First-principles data

BeTe (Fm-3m) by RPA@r²SCAN → E_f 0.04 eV/atom
ZrHf3O8 (Pm, No. 6) by AM05 (remark: doubtful: it includes the strain energy of another functional's geometry) → energy of mixing ΔE_mix (reference states: HfO2 and ZrO2, both in space group Pnma) 0.560 meV per atom
AlInN2 (I-42d, No. 122), uniaxial strain ε = -1% along [001] by SevenNet-0 (machine-learned potential) → average volume per atom 13.1 Å^3/atom
magnesium oxide (Fm-3m, No. 225), uniaxial strain ε = +1.5% along [111] by DFT-PBEsol → average volume per atom 9.5 Å^3/atom; vs lab value: unstrained MgO (Fm-3m): volume 9.34 Å³/atom (296 K, diffraction)
CrAu4 (C2/m), +4.5% biaxial strain in the (001) plane by hybrid DFT (HSE06) → computed energy band gap 0.00 eV
BaLaNO (R3m), +1.5% biaxial strain in the (10-10) plane by PBEsol+D4 → average volume per atom 19.4 Å^3/atom
PdCo4 (C2/m, No. 12) by MACE-MPA-0 (machine-learned potential) → average volume per atom 12.0 Å^3/atom
NaRb2AsCl6 (Fm-3m, No. 225) by DFT-PBEsol → E_onset (α = 10 μm⁻¹) 3.348 eV, optical reflectance for 589 nm light 12.81 %, 589 nm refractive index 2.115, imaginary part of the refractive index at 589 nm 0.000, 193 nm refractive index 1.373, imaginary part of the refractive index at 193 nm 1.084
Al2AuZr2 (P4/mbm, No. 127) by EAM (force field) (remark: without LO-TO splitting) → highest-frequency Γ mode without LO–TO splitting 314 cm-1
Rb2AuH (R-3m) by DFT-PBEsol → bulk elastic modulus 11 GPa
ZnAgRbS2 (C2/c, No. 15), fixed RbNaZnS2 cell by r²SCAN+D4+SOC → computed energy band gap 1.50 eV; vs lab value: unstrained ZnAgRbS2 (alloy, I4/mmm): band gap 2.05 eV (UV-vis diffuse reflectance)
Hg2Pb5S6Se (Imm2, No. 44), fixed Cd5Hg2S6Se cell by hybrid DFT (HSE06) → computed direct gap E_g,dir 0.733 eV
Al2GaPAs2 (Immm, No. 71) by r²SCAN+SOC → average volume per atom 17.7 Å^3/atom
GaIn2Zr (I4/mmm, No. 139) by hybrid DFT (HSE06) → C13 43.09 GPa, C33 172.9 GPa, C44 67.17 GPa, polycrystalline Poisson's ratio ν (Hill average) 0.217, longitudinal wave velocity of the polycrystalline aggregate 4.777 km/s, polycrystalline transverse sound velocity 2.871 km/s
AlGa2Ca4 (R-3m, No. 166) by r²SCAN+SOC → E_f -0.33 eV/atom
Pt4HfSe9Te (P3m1, No. 156), +2.4% equibiaxial strain in (0001) by rVV10 → min. optical phonon freq. at Γ (imag. as negative) 17.71 cm-1
Ag3NaSiSe4 (P-43m, No. 215) by PET-OMAD-S (machine-learned potential) → min. optical phonon freq. at Γ (imag. as negative) -29.45 cm-1
zinc silicon nitride (R-3m, No. 166), uniaxial strain ε = +1.5% along [0001] by hybrid DFT (HSE06) → computed energy band gap 3.68 eV
SnCdAg2S3Se (Cm, No. 8) by hybrid DFT (HSE06) → cell length a 8.271 angstrom, b-axis lattice constant 8.173 angstrom, c-axis lattice parameter 7.324 angstrom, ρ 5.042 g/cm^3, nearest-neighbor distance averaged over all atoms 2.486 angstrom, lattice angle β of the conventional cell 124.2 deg
VSe4 (P4/mcc) by DFT (r2SCAN) → computed energy band gap 0.00 eV
Sn2ZrS4Se2 (P3m1, No. 156), uniaxial strain ε = -3% along [11-20] by MACE-MPA-0+D3(BJ) (machine-learned potential) → strain energy 7.856 meV per atom, σ (uniaxial, tension positive) -3.726 GPa
H2As2ZrO6 (P-3, No. 147) by DFT (LDA) → computed energy band gap 4.23 eV
8H-ZnS (P63mc), -0.8% biaxial strain in the (11-20) plane by DFT-PBEsol → average volume per atom 19.0 Å^3/atom; vs lab value: unstrained ZnS (8-layer polytype, P63mc): volume 19.71 Å³/atom (diffraction)
MgPb6Se7 (I4/mmm, No. 139) by SevenNet-0 (machine-learned potential) → min. optical phonon freq. at Γ (imag. as negative) -92.90 cm-1
NiCoPdPt (Imma, No. 74) by DFT (LDA) (remark: doubtful: it includes the strain energy of another functional's geometry) → E_f 0.05 eV/atom
GeBi2SeTe3 (R3m, No. 160) by DFT (LDA) → min. optical phonon freq. at Γ (imag. as negative) 38.33 cm-1
strontium telluride (P63/mmc, No. 194) by PET-MAD-S 1.6 (machine-learned potential) → ΔE relative to the B1 phase 58.76 meV per atom
Ni8MoCr (P4/m, No. 83) by DFT (r2SCAN) (remark: without LO-TO splitting) → highest-frequency Γ mode without LO–TO splitting 280 cm-1
Sc7AlN8 (P4/mmm) by PBE0 → computed energy band gap 1.65 eV
Al2InLi3S6 (I-4, No. 82), fixed Li3InAl2Se6 cell by hybrid DFT (HSE06) → computed energy band gap 3.81 eV
La2B2O4SeS (Cm, No. 8) by DFT (r2SCAN) → min. optical phonon freq. at Γ (imag. as negative) 54.25 cm-1, average ε_∞ 3.646, orientationally averaged refractive index in the long-wavelength limit 1.909
ScCu2AlO4 (P-3m1) by DD-RSH-CAM → computed direct gap E_g,dir 4.823 eV